Calculated properties

L12 YPt$_3$ (Pm$\bar{3}$m) by r2SCAN → ΔH$_f$ -1.07 eV per atom [experimental value: formation enthalpy = -347.6 kJ/mol (direct synthesis calorimetry)]
NaCuH$_3$ (I4/mmm) by r2SCAN → ΔH$_f$ -0.08 eV per atom